First-principles data

Formula; Space group; Case; expt.; Method; Remark; Result
orthorhombic PdNiGe2; Pmc21, #26; -; -; r²SCAN; -; density of states within about 0.2 eV of the Fermi level 0.293 states/eV per atom
orthorhombic Co3Pd; Pmm2, #25; -; -; PET-OMat-S (machine-learned potential); -; formation energy 0.06 eV/atom
trigonal InY3Al2N6; P3m1, #156; -; -; GGA-PBEsol; -; calculated band gap 1.14 eV
rhombohedral gallium monosulfide; R3m, #160; -; GaS (3-layer polytype, R3m): band gap = 2.53 eV (nanostructure, optical); GGA-PBE; -; calculated band gap 1.51 eV
YSc2Al2N5; R3m; +1.5% biaxial strain in the (10-10) plane, other dimensions held; -; r²SCAN; -; calculated smallest direct gap 1.518 eV
PbSnSSe; Amm2; -1% uniaxial strain along [100]; -; LDA; -; electron effective mass 0.20 m_e
HfSnSO; P3m1; -; -; GGA-PBEsol; -; volume 18.0 Å³/atom
AlBNP; P-6m2; -; -; PBE+D3(BJ); -; "shear modulus (Hill average) 50.17 GPa; Young's modulus (Hill average) 125.8 GPa; elastic constant C11 445.0 GPa; elastic constant C12 166.6 GPa; elastic constant C13 0.16 GPa; elastic constant C33 34.10 GPa"
BN; P63/mmc; +1% biaxial strain in the (0001) plane; unstrained BN (P63/mmc): volume = 9.04 Å³/atom (diffraction); rVV10; -; volume 9.4 Å³/atom
tetragonal MnCo6Pt; P4/mmm, #123; under biaxial strain of +1.5% in the (100) plane; -; LDA; -; largest spin moment on one atom 1.335 μB
monoclinic MnVO2S2; Pm, #6; -; -; r²SCAN; -; "density of states within about 0.2 eV of the Fermi level 0.363 states/eV per atom; spin polarisation near the Fermi level 70.77 %; largest spin moment on one atom 3.395 μB"
vacancy-ordered layered perovskite caesium bismuth bromide; -; uniaxial strain ε = +1.5% along [1-100]; unstrained Cs3Bi2Br9 (layered vacancy-ordered triple perovskite, P-3m1): optical gap = 2.58 eV (powder, 300 K, diffuse reflectance); HSE06@PBE; -; calculated band gap 3.10 eV
trigonal Sc2AlN3; P-3m1, #164; at the lattice parameters of Sc2GaN3; -; GW (G0W0@PBE); -; calculated band gap 1.35 eV
wurtzite mercuric telluride; P63mc, #186; -; HgTe (F-43m): bulk modulus = 43.7 GPa (single crystal, 290 K, from measured single-crystal stiffnesses); Stillinger-Weber (force field); -; bulk modulus 42 GPa
In2GaP3; P3m1; -; -; RPBE; doubtful: it includes the strain energy of another functional's geometry; formation energy -0.26 eV/atom
SiGe; Imm2; -; -; r²SCAN; -; "transverse speed of sound in a polycrystal 4.025 km/s; elastic Debye temperature 476.8 K"
trigonal Hg2ZnSe3; P3m1, #156; -; -; GGA-PBEsol; -; volume 26.7 Å³/atom
orthorhombic SnGeSi2O8; Cmm2, #35; under biaxial strain of -1% in the (001) plane; -; optB86b-vdW; -; electron effective mass 0.33 m_e
monoclinic LuScTa2O8; Cm, #8; uniaxial strain ε = -2% along [100]; -; GGA-PBE; doubtful; hole mass (harmonic mean over directions) 7.465 m_e
cubic TaHg3; Pm-3m, #221; -; -; r²SCAN; -; formation energy 0.44 eV/atom
trigonal HfVN2; P3m1, #156; -; -; MACE-MPA-0 (machine-learned potential); -; formation energy -1.41 eV/atom
rhombohedral BiRuO3; R3c, #161; under 5 GPa pressure; -; WC; -; density of states within about 0.2 eV of the Fermi level 0.560 states/eV per atom
monoclinic Ga3AlSb2As2; Cm, #8; -; -; SevenNet-0 (machine-learned potential); -; "shear modulus (Hill average) 19.02 GPa; Young's modulus (Hill average) 50.23 GPa; Poisson's ratio (Hill average) 0.321; Vickers hardness (empirical estimate) 2.872 GPa; longitudinal speed of sound in a polycrystal 3.831 km/s; transverse speed of sound in a polycrystal 1.968 km/s"
tetragonal LaCuHf2O6; P4/mmm, #123; -; -; revPBE; doubtful: it includes the strain energy of another functional's geometry; formation energy -2.73 eV/atom